Simulation summary

DFT (LDA) run on epsilon-InSe [P-6m2, hexagonal], under uniaxial strain of +0.5% in the [11-20] direction finished: cell volume per atom = 28 Å³/atom
DFT-PBEsol run on LiScTe2 [P-3m1] finished: effective mass of electrons = 0.48 m0
HISS run on ZrAuCu4 [F-43m, cubic], +1.6% equibiaxial strain in (111) finished: computed VBM–CBM gap = 0.0 eV
DFT-r2SCAN run on Ba3Lu4O9 [R32, rhombohedral], -1% equibiaxial strain in (0001) finished: frequency of the lowest Γ-point optical mode (negative values denote imaginary frequencies) = 21.79 cm⁻¹, average high-frequency dielectric constant = 4.044, orientationally averaged refractive index in the long-wavelength limit = 2.011, birefringence (n_e − n_o) = 0.052
PBE0 run on CsRbCa2As2 [P4mm] finished: computed smallest valence-to-conduction band gap at the same k-point = 2.906 eV
MS1 run on Cd4Sb3AsBr4 [Cm, monoclinic] (remark: doubtful: it includes the strain energy of another functional's geometry) finished: energy relative to the composition-weighted average of CdSbBr and CdAsBr in their P21/m forms = -1.226 meV per atom
DFT-r2SCAN run on Pd2AgZn [P4/mmm, tetragonal] finished: lattice constant a = 2.949 angstrom, length of lattice vector c = 6.890 angstrom, crystallographic density D_x = 10.70 g/cm^3, average nearest-neighbour interatomic distance = 2.649 angstrom
DFT-r2SCAN run on NaLuPo2 [R-3m] finished: frequency of the lowest Γ-point optical mode (negative values denote imaginary frequencies) = 69.47 cm⁻¹, average high-frequency dielectric constant = 7.728, orientationally averaged refractive index in the long-wavelength limit = 2.780, birefringence (n_e − n_o) = -0.432
DFT-PBEsol run on AuCrS2 [R-3m, rhombohedral], +1% equibiaxial strain in (10-10) finished: magnetic moment = 0.0 μ_B/atom
DFT-PBEsol run on YAlSi [P4/nmm, tetragonal] finished: cell volume per atom = 19 Å³/atom [lab value: YAlSi (Cmcm): volume 19.57 Å³/atom (diffraction)]
DFT-r2SCAN run on CuS [P63mc, hexagonal], +2.4% equibiaxial strain in (0001), other strain components zero finished: frequency of the lowest Γ-point optical mode (negative values denote imaginary frequencies) = 25.05 cm⁻¹
N12-SX run on Ti2TaVC4 [P2/m, monoclinic] finished: D(E) averaged from about 0.2 eV below to about 0.2 eV above E_F = 0.251 states/eV per atom